Simulation summary

Calculations on ordered PbSr0.5Ca0.5Ti2O6 in I4/mmm, tetragonal with SevenNet-0 (machine-learned potential) (remark: without LO-TO splitting) yield an ω_max(Γ) of 798 1/cm. Calculations on cubic tricobalt tetroxide (+2.4% biaxial strain in (111), no Poisson relaxation) with DFT (PBEsol) yield a largest single-site spin moment (m_max) of 2.244 μ_B and an average in-plane normal stress (+ tensile, − compressive) of 11.52 GPa. In experiments on unstrained Co3O4 (normal spinel, Fd-3m), the ordered moment is 3.02 μB (for Co). With DFT (PBEsol), we obtain for Co4Fe in I4/mmm, tetragonal (uniaxially strained by -2% along [100]) a net spin moment of 1.75 μB per atom. Experiment gives unstrained Fe0.2Co0.8 (alloy) a saturation moment per atom of 1.95 μB. With rev-vdW-DF2, we obtain for Pd2TeSe3 in Pc a formation energy from the elements of -0.25 eV/atom. Calculations on Pb2SnTiO6 in Pmm2 (+4.5% shear strain between [100] and [010]) with DFT (PBE) yield an electron band mass of 0.82 mₑ. With DFT (PBE), we obtain for ScIrSi3 in I4mm (remark: without LO-TO splitting) an ω_max(Γ) of 447 1/cm. Calculations on magnesium chromite (MgCr2O4) in Cmc21, orthorhombic (uniaxially strained by -0.5% along [001]) with DFT (PBE) yield a calculated lowest direct band-gap energy E_dir of 1.543 eV. Experiment gives MgCr2O4 (Fd-3m) a band gap of 3.1 eV (nanostructure). Calculations on fluorite CdF2 in Fm-3m with PBE+D3(BJ) yield a lowest zone-centre optic mode frequency (negative when imaginary) of 208.7 1/cm, an average high-frequency dielectric constant of 2.845, a directionally averaged long-wavelength refractive index of 1.687 and a birefringence (ne − no) of 0.000. Experiment gives it an electronic permittivity of 2.4 (fluorite, 80 K) and a refractive index of 1.56 (at 589 nm, 298 K).